crystal	symmetry	system	functional	remark	result	experimental value
AuCsIn4RbTl2	I4mm	-	r2SCAN+rVV10	-	atomic volume 32.0 Å³/atom	-
O5V2	C2/m	-	hybrid DFT (HSE06)	-	theoretical VBM–CBM gap 3.16 eV	O5V2 (orthorhombic alpha-O5V2, Pmmn): optical gap = 2.47 eV (powder, UV-Vis absorption)
AgGa2Hf7	P4/mmm	-	DFT (r2SCAN)	-	theoretical VBM–CBM gap 0.00 eV	-
F7HgSbTe	P-1	-	r2SCAN+rVV10	-	atomic volume 16.4 Å³/atom	-
CsO16SbTe3Zn4	P-1	-	DFT-PBEsol	-	weighted surface energy γ̄ (Wulff shape) 0.39 J m-2; area fraction of the dominant facet family in the Wulff shape 40 %; flatness of the crystal's equilibrium form 1.4; elongation of the equilibrium crystal shape 2.78; sphericity of the equilibrium crystal shape 0.76; formation energy of a 5 nm nanoparticle -1.224 eV/atom	-
BiO2Y2	I4/mmm	-	DFT (r2SCAN)	-	incompressibility 76 GPa	-
NaNbO2	P63/mmc	-	DFT (r2SCAN)	-	formation energy per atom -2.49 eV/atom	-
CCuGe2Ta3	Fd-3m	-	DFT (r2SCAN)	-	incompressibility 203 GPa	-
SrNiO2	Pnma	-	QSGW	-	theoretical VBM–CBM gap 4.58 eV	-
CaO5Te2	P42/nbc	-	DFT (r2SCAN)	-	formation energy per atom -1.74 eV/atom	-
HfMgO3	R3c	-	hybrid DFT (HSE06)	-	static dielectric constant κ 16.0	-
Nb2ScTc2	I4/mmm	(105) slab	DFT (r2SCAN)	-	surface formation energy 2.43 J m-2	-
AlGe7Pt8	Pm	-	OFR2	-	formation energy per atom -0.55 eV/atom	-
CsN28Si14Ti3W4	P-6	-	DFT (r2SCAN)	the magnetic order is undecided	total magnetic moment per atom 0.02 μ_B/atom	-
NaSSe3SnSr4	Pmmn	-	hybrid DFT (HSE06)	-	theoretical minimum direct band gap 1.42 eV; theoretical band gap in the presence of spin-orbit coupling 1.03 eV	-
In7O32PdSV7	P1	-	r2SCANh	-	theoretical VBM–CBM gap 2.16 eV	-
CoRuZr2	Fm-3m	(110) slab	DFT (r2SCAN)	-	vacuum work function 4.04 eV	-
MgO5V2	Cmcm	-	r2SCAN+U+rVV10	-	theoretical minimum direct band gap 2.27 eV	-
OSn2	Ibam	(411) slab	DFT (r2SCAN)	perhaps lowered by a distortion	surface formation energy 0.30 J m-2	-
rock-salt LaTe	Fm-3m	(100) surface	r2SCAN+rVV10	-	vacuum work function 2.86 eV	-
Ge31Se24TcTe8	R3m	-	r2SCAN+rVV10	-	incompressibility 38 GPa	-
PbSc7In7GeF48	P1	-	r2SCAN0	-	atomic volume 15.5 Å³/atom	-
CPSiThV2	P4/mmm	-	DFT (r2SCAN)	-	atomic volume 14.7 Å³/atom	-
CsO32RbSb2Te6Zn8	P-1	-	DFT (r2SCAN)	-	weighted surface energy γ̄ (Wulff shape) 0.48 J m-2; area fraction of the dominant facet family in the Wulff shape 39 %; flatness of the crystal's equilibrium form 1.37; elongation of the equilibrium crystal shape 2.47; sphericity of the equilibrium crystal shape 0.78; formation energy of a 5 nm nanoparticle -1.311 eV/atom	-
O32PtTi15	C2	neutral O vacancy, O-rich	DFT (r2SCAN)	-	formation energy 2.79 eV	-
Cd2Fe3Ti4	I4/mmm	-	DFT (r2SCAN)	-	modulus of rigidity 38 GPa; E-modulus 100 GPa	-
LaRh2Si	Cmcm	(010) slab, slab: large	DFT (r2SCAN)	-	r2SCAN Ead(H2O) -0.61 eV; r2SCAN Ead(NH3) -0.84 eV; H2O adsorption energy minus NH3 adsorption energy with the r2SCAN meta-GGA functional 0.23 eV	-
NiPd2Ta	I4/mmm	(001) slab, no spin	DFT (r2SCAN)	-	surface formation energy 2.38 J m-2	-
AlCuHgMgTe4	I-4	-	DFT (r2SCAN)	-	atomic volume 30.8 Å³/atom	-
MgO5Zn4	P21	-	hybrid DFT (HSE06)	-	theoretical VBM–CBM gap 3.09 eV	Zn0.8Mg0.2O (alloy, wurtzite, P63mc): optical gap = 3.75 eV (film, 300 K, nominal composition, Mg fraction 0.1725 by EDX, Tauc plot of absorption)
Cs4O4Ti	I-4	-	hybrid DFT (HSE06)	-	theoretical VBM–CBM gap 4.12 eV	-
CoCuGa2Y2	Pmc21	(011) slab	RPBE	-	N adsorption energy (RPBE) -1.32 eV	-